{"formula": "trigonal LaHgO₆I", "sg": "P312", "xc": "rVV10", "remark": "doubtful", "hole mass (harmonic mean over directions) [m_e]": 3.480}
{"formula": "tetragonal Ta₅V", "sg": "P4/mmm", "xc": "r²SCAN+rVV10", "theoretical band gap [eV]": 0.00}
{"formula": "orthorhombic Mg₂InRu₃Ir₃Sn₃", "sg": "Imm2", "xc": "PBEsol", "volume [Å³/atom]": 15.7}
{"formula": "monoclinic KLaTi₂O₆", "sg": "C2/m", "case": "uniaxial strain ε = -1% along [010]", "xc": "LDA", "theoretical band gap [eV]": 3.30}
{"formula": "rhombohedral Zr₂N", "sg": "R3̄m", "xc": "r2SCAN", "remark": "without LO-TO splitting", "highest zone-center phonon [cm-1]": 526}
{"formula": "tetragonal SrMgTi₂N₄", "sg": "P4mm", "xc": "PBEsol", "theoretical smallest direct gap [eV]": 0.710}
{"formula": "monoclinic Li₅HBr₃F", "sg": "Cm", "xc": "r2SCAN", "volume [Å³/atom]": 19.2}
{"formula": "BaAgS2", "sg": "P4/mmm", "xc": "HSE06", "density of states within about 0.4 eV of the Fermi level [states/eV per atom]": 0.222, "highest zone-centre vibration of the computed cell [cm⁻¹]": 293.8}
{"formula": "Nb2Ni", "sg": "I4/mcm", "case": "+1.6% biaxial strain in the (100) plane", "xc": "r2SCAN", "volume [Å³/atom]": 15.8}
{"formula": "tetragonal Cs₅AuSOSe", "sg": "P4mm", "xc": "r²SCAN+D4", "highest zone-centre vibration of the computed cell [cm⁻¹]": 564.6}
{"formula": "tetragonal Ga₂At₃", "sg": "I4₁/amd", "xc": "HSE06", "theoretical band gap [eV]": 0.00}
{"formula": "rutile-type magnesium hydride", "case": "under an applied pressure of 3 GPa", "xc": "LDA", "volume [Å³/atom]": 9.2, "experiment": "MgH2 (P42/mnm) at ambient pressure: volume = 10.27 Å³/atom (diffraction)"}
{"formula": "LiZnSbO4", "sg": "I-4", "xc": "HSE06", "theoretical band gap [eV]": 3.92}
{"formula": "tetragonal Rb₂BaSrSb₂", "sg": "P4̄m2", "xc": "SCAN+rVV10", "formation energy [eV/atom]": -0.79}
{"formula": "TiV2C2", "sg": "Immm", "xc": "PBEsol", "density of states within about 0.2 eV of the Fermi level [states/eV per atom]": 0.394, "shear modulus (Hill average) [GPa]": 149.4, "Young's modulus (Hill average) [GPa]": 364.7, "Drude plasma energy (mean over directions) [eV]": 3.595, "resistivity times mean free path, ρλ (mean over directions) [10⁻¹⁶ Ω m²]": 15.27, "Poisson's ratio (Hill average)": 0.221}
{"formula": "monoclinic In₄O₄I₃Br", "sg": "Cm", "xc": "r²SCAN+D3(BJ)-ATM", "hole mass (harmonic mean over directions) [m_e]": 0.669}